{"formula": "Ag3PO4", "sg": "P-43n", "case": "+2.25% biaxial strain in the (001) plane", "xc": "BEEF-vdW", "strong-absorption onset (α = 10 μm⁻¹) [eV]": 3.482, "optical reflectivity at a wavelength of 589 nm [%]": 13.77, "refractive index at a wavelength of 589 nm": 2.164, "imaginary refractive index (589 nm)": 0.161, "refractive index at a wavelength of 193 nm": 1.584, "imaginary refractive index (193 nm)": 1.015, "expt.": "unstrained Ag3PO4 (P-43n): refractive index = 1.975 (powder, at 589 nm, grain immersion in index oils)"}
{"formula": "Mn3Zn", "sg": "R-3m", "xc": "GGA-PBEsol", "orbital moment of the most magnetic element [μ_B]": 0.007}
{"formula": "Nb2AlN", "sg": "P6_3/mmc", "case": "+2.4% biaxial strain in the (10-10) plane", "xc": "WC", "electronic density of states near the Fermi level (within about 0.2 eV) [states/eV per atom]": 0.297}
{"formula": "BrI", "sg": "Cmcm", "case": "-2% biaxial strain in the (001) plane", "xc": "optPBE-vdW", "remark": "doubtful: it relaxed to a cell whose proportions differ from the given one's by over 8%", "E_strain [meV/atom]": 1.556, "mean in-plane stress σ∥ (positive = tensile) [GPa]": -0.237}